Simulation summary

In experiments on ZrSe2 (1T, P-3m1), the band gap is 1.2 eV. LAK gives ZrSe2 [P42/nmc] a computed band gap of 0.91 eV.
LDA (VWN) predicts that B2 TiCo (-2.25% uniaxial deformation along [111], cell otherwise fixed) has a net magnetic moment of 0.00 μB/atom.
DFT-HSE06 predicts that CSi3O8 [C2] has a computed band gap of 7.86 eV.
revPBE predicts that a sheet of HgZnCl4 (+3% uniaxial strain in its plane, at right angles to a shortest lattice vector, other dimensions held) has an electron affinity of 5.04 eV.
BKS (force field) predicts that SiO$_2$ [No. 9] (-3.6% [010] uniaxial strain) (remark: doubtful: it relaxed to a cell whose proportions differ from the given one's by over 8%) has an energy relative to the unstrained cell of 3.502 meV/atom and a uniaxial stress, positive in tension of -2.060 GPa.
DFT-PBEsol predicts that Li2TaNbO6 [P4/mmm] (remark: doubtful) has a mean electron effective mass of 0.40 m_e.
DFT-PBE predicts that Ni$_5$Au$_2$ [No. 12] (-2% isotropic strain within the (001) plane) has a lattice constant a of 8.210 Å, a lattice constant b of 3.588 Å, a lattice constant c of 6.120 Å, a density of 12.79 g/cm³, a mean distance to the nearest neighbour of 2.549 Å and a shortest distance from Ni to its first shell of neighbours of 2.518 Å.
DFT-PBEsol predicts that Al$_2$AsSb [No. 156] has a hole mass (harmonic mean over directions) of 0.243 m_e, a shear modulus (Hill average) of 31.92 GPa, a Young's modulus (Hill average) of 81.52 GPa, an elastic constant C11 of 107.0 GPa and an elastic constant C12 of 41.25 GPa.
DFT-PBEsol predicts that Fe2Si3 [P-4c2] (+0.75% uniaxial strain along [100]) has an energy relative to the unstrained cell of 0.306 meV/atom and a uniaxial stress, positive in tension of 1.159 GPa.
rev-vdW-DF2 predicts that AgCuSn$_2$ [No. 99] has a density of 8.265 g/cm³, a mean distance to the nearest neighbour of 2.818 Å, a lattice constant a of 3.208 Å, a lattice constant c of 7.980 Å and a mean distance from the Sn site to its 13 nearest neighbours of 3.255 Å.
PET-MAD-S 1.6 (machine-learned potential) gives WMoN$_2$ [No. 26] (-2.4% isotropic strain within the (010) plane) a volume of 9.8 Å³/atom.
In experiments on CuGaO2 (R-3m), the density is 6.034 g/cm³ (X-ray). PBE+D3(BJ) predicts that CuGaO2 [P3m1] has a lattice constant a of 3.211 Å, a lattice constant c of 15.80 Å, a density of 5.837 g/cm³, a mean distance to the nearest neighbour of 1.923 Å, a shortest distance from Cu to its first shell of neighbours of 1.855 Å and a longest distance from Cu to its first shell of neighbours of 2.104 Å.
DFT-PBEsol predicts that W has a density of states within about 0.2 eV of the Fermi level of 0.459 states/eV per atom and a mean Fermi velocity of 7.970 10⁵ m/s.
vdW-DF-cx predicts that InAlO$_3$ [No. 140] (remark: doubtful: it includes the strain energy of another functional's geometry) has a formation energy of -2.42 eV/atom.
DFT-r2SCAN gives YGa$_5$N$_6$ [No. 164] a volume of 10.3 Å³/atom.
PET-OMAD-S (machine-learned potential) predicts that Hg5SSe2Te2 [R3m] has a bulk modulus of 45 GPa.
r2SCAN+D4 predicts that Al3BP4 [P-43m] has a static dielectric constant of 10.0.
DFT-PBEsol gives Mg$_3$CdO$_4$ [No. 221] a volume of 10.6 Å³/atom.
Experiment gives TaN (P6/mmm) a volume of 11.31 Å³/atom (diffraction). DFT-PBE gives delta-TaN [No. 225] a volume of 10.8 Å³/atom.
DFT (LDA) predicts that LiCa2LaTi4O12 [I4/mmm] (at 16 GPa) has a computed smallest direct gap of 1.994 eV.
AM05 gives PtNiTe$_2$ [No. 160] (-0.8% isotropic strain within the (0001) plane) a density of states within about 0.2 eV of the Fermi level of 0.495 states/eV per atom and a mean Fermi velocity of 7.054 10⁵ m/s.
GFN1-xTB (tight binding) predicts that NbMoS$_4$ [No. 187] (+1% isotropic strain within the (0001) plane) (remark: without LO-TO splitting) has a highest zone-center phonon frequency of 392 cm-1.
HSE06@PBE predicts that LaYAl$_2$O$_6$ [No. 155] (+1.8% shear, axes [1$\bar{1}$00] and [0001]) has a computed smallest direct gap of 6.042 eV.
SCAN predicts that SrHfO$_3$ [No. 160] (remark: doubtful: it includes the strain energy of another functional's geometry) has an energy relative to the P4mm structure of -0.03 meV/atom.
DFT-r2SCAN gives MnFeCo$_3$Ni$_3$ [No. 115] a formation energy of -0.09 eV/atom.
Experiment gives unstrained SrTiO3 (cubic perovskite, Pm-3m) a smallest direct gap of 3.77 eV (single crystal, 300 K, spectroscopic ellipsometry). GLLB-SC gives cubic SrTiO$_3$ (+2% isotropic strain within the (110) plane) a computed smallest direct gap of 3.917 eV.
DFT-r2SCAN gives MgLaYO4 [I4mm] (remark: doubtful: it includes the strain energy of another functional's geometry) a formation energy of -3.48 eV/atom.
PET-OMat-S (machine-learned potential) gives KZn2Al2 [I4/mmm] (remark: doubtful: it relaxed to a cell whose proportions differ from the given one's by over 8%) an elastic constant C44 of 3.31 GPa and a Poisson's ratio (Hill average) of 0.382.
DFT-PBEsol predicts that In$_2$PSb [No. 160] (8 GPa) has a volume of 26.5 Å³/atom.
rSCAN gives BaMn$_2$As$_2$ [No. 139] (magnetic ordering: ferromagnetic) (remark: doubtful: it includes the strain energy of another functional's geometry) a formation energy of -0.70 eV/atom.
PET-OMAD-S (machine-learned potential) predicts that NbMoN$_2$ [No. 164] has a shear modulus (Hill average) of 200.9 GPa, a Young's modulus (Hill average) of 501.0 GPa, an elastic constant C11 of 513.4 GPa, an elastic constant C12 of 210.2 GPa, an elastic constant C13 of 207.4 GPa and an elastic constant C33 of 720.0 GPa.
DFT-PBE predicts that Ag [No. 12] (+2.4% equibiaxial strain in (001), other strain components zero) has a mean distance to the nearest neighbour of 2.941 Å, a shortest distance from Ag to its first shell of neighbours of 2.941 Å and a longest distance from Ag to its first shell of neighbours of 2.998 Å.